Cu2InAlO4 (copper indium aluminum oxide) (space group #164), (11-20) facet, film 6.1 angstroms in thickness
functional: PBEsol
ionization potential (IP): 4.76 eV

BaHfTe3 (space group Pnma)
functional: PBE
remark: doubtful: it includes the strain energy of another functional's geometry
formation energy per atom: -1.13 eV/atom

ZnMgH3F (space group #8)
functional: r2SCANh
remark: doubtful: it includes the strain energy of another functional's geometry
enthalpy of mixing ΔH_mix from the P-421m end members MgZnF4 and MgZnH4: 22.65 meV/atom

Co-Ag compound CoAg (space group #166)
functional: BLYP
total magnetic moment per atom: 0.83 μ_B/atom

B4 ZnO, (10-10) facet, film 5.6 angstroms in thickness
functional: HSE06@PBE
ionization potential (IP): 7.36 eV
observed: ionisation energy = 7.82 eV ((10-10) face)

ordered In0.5Ga0.5Se (space group #186), two-dimensional structure, 2-layer-thick film
functional: PBE+D3(BJ)
remark: doubtful
conduction band minimum below the vacuum level: 4.33 eV

FeNiP (iron nickel phosphide) (space group #189)
functional: revTPSS
DOS near EF (about ±0.4 eV): 0.562 states/eV per atom
spin polarization around the Fermi energy: -49.78 %
largest local spin magnetic moment μ_spin: 1.361 μ_B

Al4AsPBi2 (space group #6)
functional: PET-MAD-S 1.6 (machine-learned potential)
cell volume per atom: 26.7 Å³ per atom

SnS (space group Pnma), (010) surface, 4.0 Å film
functional: LDA
conduction band minimum below the vacuum level: 4.12 eV
observed: SnS (Pnma): electron affinity = 3.65 eV (single crystal, 300 K, XPS and IPES)

MoWSe2S2 (space group #156)
functional: GFN1-xTB (tight binding)
remark: doubtful: it relaxed to a cell whose proportions differ from the given one's by over 8%
computed width of the largest electronic gap close to EF: 0.481 eV
computed energy of the lowest unoccupied state relative to the highest occupied state: 0.481 eV
observed: MoWSe2S2 (alloy, P63/mmc): optical gap = 1.74 eV (nanostructure, UV-Vis absorbance)

C (space group #69), neutral O in an interstitial position, relative to the pure elements, supercell of 48 atoms
functional: vdW-DF2
remark: doubtful: it includes the strain energy of another functional's geometry
defect formation energy: 2.13 eV

CdSnS3 (cadmium tin sulfide) (space group #155), Bi substituting for Sn, substituted fraction x = 1/6
functional: PBEsol
cell length a: 6.627 Å
unit cell dimension c: 17.61 Å
doped-site bond distance d_avg, averaged over the 6 nearest neighbours: 2.739 Å
relative change in volume per atom: 1.533 %

Cu2GaAlO4 (copper gallium aluminum oxide) (space group #12), (010) facet, film 5.9 angstroms in thickness
functional: PBE
nearest-neighbor distance averaged over all atoms: 1.851 Å
geometric slab thickness excluding atomic radii: 4.608 Å
separation of the closest pair of atoms: 1.779 Å

Pb2ZrTiO6 (space group P4mm), Cu substituting for Pb (site 2 of 2), 1 in 6
functional: LDA
remark: doubtful
net spin magnetization integrated over the cell: 0.000 μ_B
largest local spin magnetic moment μ_spin: 0.000 μ_B

LiGaO2 (lithium gallium oxide) (space group #141), (001) facet, film 8.5 angstroms in thickness
functional: LDA
ionization potential (IP): 5.91 eV

Sc6Se3TeS5, two-dimensional structure
functional: PBEsol
remark: doubtful
ionization potential (IP): 6.23 eV